DFT (r2SCAN) predicts that β-Ta [No. 113] has an electron-phonon coupling strength of 0.65, a percentage of the electron-phonon coupling constant λ from the three lowest branches of 9 %, a superconducting Tc of 2.6 K, a Tc (anisotropic) of 3.2 K, a McMillan Tc of 2.9 K and an Allen–Dynes Tc of 3.0 K. In the lab, Ta (A2, Im-3m) shows a superconducting temperature of 4.39 K. In the lab, Ta (Im-3m) shows an electron–phonon coupling constant of 0.78 (inversion of superconducting tunnelling spectra).
DFT (r2SCAN) predicts that cubic TaW [No. 227] has an electron-phonon coupling strength of 0.40, a percentage of the electron-phonon coupling constant λ from the three lowest branches of 40 %, a superconducting Tc of 0.27 K, a Tc (anisotropic) of 0.32 K, a McMillan Tc of 0.33 K and an Allen–Dynes Tc of 0.33 K.